EuNiGe3 (I4mm): theory against experiment

Band gap. Calculations give 0.00 eV with PBEsol+U, 0.00 eV with SCAN+rVV10, 0.00 eV with N12, 0.00 eV with rSCAN, 0.00 eV with DFT-PBEsol, 0.00 eV with DFT (r2SCAN), 0.00 eV with PBEsol+U+SOC, 0.00 eV with BEEF-vdW and 0.00 eV with hybrid DFT (HSE06). In the lab it is 0 eV (metallic, no gap).

Net moment. Calculations give 1.363 μB/atom with SCAN+rVV10, 1.356 μB/atom with N12, 1.339 μB/atom with DFT-PBEsol, 1.394 μB/atom with PBEsol+U, 1.351 μB/atom with DFT (r2SCAN), 1.384 μB/atom with PBEsol+U+SOC, 1.354 μB/atom with BEEF-vdW, 1.355 μB/atom with rSCAN and 1.389 μB/atom with hybrid DFT (HSE06). Experiment gives 1.4 μB (saturation moment per atom, BaNiSn3-type tetragonal, single crystal, in a saturating field, 1.8 K, single-crystal magnetisation).

Bulk modulus. Calculations give 90.3 GPa with DFT (r2SCAN). In the lab it is 79 GPa (high-pressure XRD).